DFT results

Q: What does SevenNet-0 (machine-learned potential) give for a neutral Pt-site vacancy (V$_{\mathrm{Pt}}$) (site 2 of 3) in Pt$_5$PdSe$_{12}$ (C2/m, #12) (36-atom supercell, elemental reference states) (remark: doubtful: it includes the strain energy of another functional's geometry)?
A: The formation energy is 2.0 eV.

Task: estimate the PBEsol result for the (11$\bar{2}$0) surface of HfZrSbAs (P$\bar{3}$m1, #164) (thickness t = 7.7 Å).
Answer: density of states within about 0.2 eV of the Fermi level 0.678 states/eV per atom

Q: What does LDA give for the (11$\bar{2}$0) surface of delafossite ScCuO$_2$ (R$\bar{3}$m, #166) (thickness t = 6.4 Å)?
A: The ionization potential is 4.9 eV.

Q: What does r²SCAN give for a (001) film of Co$_2$Pt (ca. 11 Å thick, outermost cobalt exchanged for rhodium)?
A: The work function is 5.1 eV.

Q: What does LDA give for GaAl$_4$PAs$_4$ (Cm, #8)?
A: The hole mass (harmonic mean over directions) is 0.220 m_e.

Q: What does OFR2 give for Hf-site Ni (Ni$_{\mathrm{Hf}}$) in 1T-HfTe$_2$ (1 out of 9) (remark: doubtful: it includes the strain energy of another functional's geometry)?
A: The substitution energy is 3.1 eV.

Task: estimate the r²SCAN+rVV10 result for the (100) surface of Ba$_4$PBiO (I4mm, #107) (thickness t = 10.2 Å) (remark: doubtful: it includes the strain energy of another functional's geometry).
Answer: surface energy 0.6 J/m2

Task: estimate the r²SCAN result for the (100) surface of LaPd$_2$Sb$_2$ (P4/nmm, #129) (thickness t = 4.6 Å).
Answer: work function 4.3 eV

Task: estimate the r²SCAN result for cubic CoGe.
Answer: calculated band gap 0.0 eV
When it is measured, the band gap is 0 eV (metallic, no gap).

Task: estimate the N12-SX result for Sb4STe5 (C2/m).
Answer: calculated smallest direct gap 0.308 eV

Task: estimate the r²SCAN+rVV10 result for S-site P (P$_{\mathrm{S}}$) in MoSCl$_3$ (P$\bar{1}$, #2) (1 out of 8).
Answer: net spin moment of the cell 7 μB and largest spin moment on one atom 0.761 μB

Task: estimate the PBEsol result for Sc-site Ti (Ti$_{\mathrm{Sc}}$) in ScRhGe (Pnma, #62) (1 out of 8).
Answer: substitution energy 0.8 eV